First-principles data

With rev-vdW-DF2, we obtain for alpha-germanium selenide (space group Pnma, orthorhombic) (-0.75% [001] uniaxial strain) an average volume per atom of 23.6 Å^3/atom. When unstrained GeSe (Pnma) is measured, the volume is 22.91 Å³/atom (diffraction).
With r²SCAN+rVV10, we obtain for ordered In0.5Ga0.5Se (space group P6_3mc, hexagonal) an average volume per atom of 27.0 Å^3/atom.
With DFT (PBE), we obtain for SnC (tin carbide) (space group P6_3mc, hexagonal) an average volume per atom of 16.8 Å^3/atom.
Calculations on LiCdC12 (space group P6/mmm) with DFT (PBEsol) yield an average volume per atom of 12.1 Å^3/atom.